DFT results

TiRuNiGa in No. 99 / DFT-PBEsol / volume 13 Å³/atom
wurtzite CdTe in P63mc, (11-20) surface, 7.0 Å film / DFT-PBE / calculated band gap 1.8 eV; vs observed: CdTe (P63mc): band gap 1.47 eV (film, UV-Vis absorption)
TiSnSSe3 in Pm, Sc substituting for Ti, 25% Sc / r2SCAN+D3(BJ) / lattice constant a 5.931 Å / lattice constant b 3.679 Å / lattice constant c 6.542 Å / mean distance from the doped site to its 6 nearest neighbours 2.669 Å / change in volume per atom 0.254 %
MnBi2Te4 in R-3m, sheet, 2 layers / PBE+D3(BJ) / ionization energy 4.6 eV
TiNbRu2 in P4/mmm / DFT-PBEsol (remark: without LO-TO splitting) / highest zone-center phonon frequency 298 cm-1
SiSn in P63mc, (11-20) surface, 8.5 Å film, hydrogen-capped / DFT-PBEsol / ionization energy 4.8 eV
In2GaPAs2 in No. 44 / PBE+D3 (remark: doubtful: it includes the strain energy of another functional's geometry) / formation energy -0.3 eV/atom
zinc blende Si0.5Ge0.5, (1 1 0) facet, 9.9 Å film, hydrogen-capped / PET-OMat-S (machine-learned potential) / surface energy relative to the bulk and H2 molecules 0.157 J/m²
GaAs in I-4m2, Cd substituting for Ga, under -3% of biaxial strain in the (001) plane, 1 in 16 / DFT (LDA) (remark: doubtful: it includes the strain energy of another functional's geometry) / substitution energy 1.1 eV
InGaAs2 in P1, neutral In-on-Ga antisite (site 1 of 3), 24-atom cell, from the pure elements / MACE-MPA-0+D3(BJ) (machine-learned potential) / formation energy 0.2 eV
Cu in No. 225, (1 1 0) facet, 7.5 Å film / DFT-PBEsol (remark: doubtful) / density of states within about 0.2 eV of the Fermi level 0.332 states/eV per atom
Hf in No. 63, under +0.75% of biaxial strain in the (10-10) plane / DFT-PBEsol / lattice constant a 3.180 Å / lattice constant b 5.439 Å / lattice constant c 5.027 Å
TiSn3S4Se4 in No. 160 / DFT (LDA) / formation energy -0.6 eV/atom
ordered Hf0.5Ti0.5S2 in No. 15, 2D sheet, 1 layer / r2SCAN+D3(BJ) (remark: doubtful) / mean electron effective mass 0.57 m_e
Ag6SbAsO8 in P23 / DFT-PBEsol / volume 15 Å³/atom
LiTi2O4 in No. 141, neutral oxygen vacancy defect (VO), 28-atom cell, from the pure elements / DFT-r2SCAN / formation energy 6.3 eV